DFT results

Q: What does r2SCAN+rVV10 give for Ni3AgAs3 (space group C2/m)?
A: The formation energy is -0.23 eV per atom.

Task: estimate the r2SCAN meta-GGA result for GeSe3Tl (space group P3_1).
Answer: formation energy -0.35 eV per atom

Task: estimate the r2SCAN meta-GGA result for Ge2KN3 (space group Cmc2_1).
Answer: formation energy -0.27 eV per atom

Q: What does r2SCAN+rVV10 give for MgO6Sb2 (space group Pbcn)?
A: The formation energy is -2.00 eV per atom.
When MgO6Sb2 (P42/mnm) is measured, the formation enthalpy is -1733 kJ/mol, or -1.996 eV per atom (at 298 K, from the Gibbs energy and entropy).

Q: What does r2SCAN meta-GGA give for Ge3Ir4 (space group I4/mmm)?
A: The formation energy is 0.10 eV per atom.

Q: What does r2SCAN meta-GGA give for Ge2La3Mg3Pt (space group P-62m)?
A: The formation energy is -0.87 eV per atom.

Task: estimate the r2SCAN meta-GGA result for Al5N4 (space group I-4m2).
Answer: formation energy -1.39 eV per atom

Q: What does r2SCAN+rVV10 give for PbSn6GeS8 (space group Pm)?
A: The formation energy is -0.51 eV per atom.

Task: estimate the r2SCAN+rVV10 result for Rh2Si2Se (space group P21).
Answer: formation energy -0.69 eV per atom

Task: estimate the r2SCAN+rVV10 result for CuTe (space group P6_3/mmc) (nonmagnetic calculation).
Answer: formation energy -0.04 eV per atom
As measured, CuTe (Pmmn) has a formation enthalpy of -23.5 kJ/mol (give or take 0.016, at 298 K, from the electromotive force of cells).

Task: estimate the r2SCAN meta-GGA result for In2SrTe6W (space group P1).
Answer: formation energy -0.61 eV per atom

Q: What does r2SCAN meta-GGA give for Ac5GdO8 (space group P3m1)?
A: The formation energy is -3.40 eV per atom.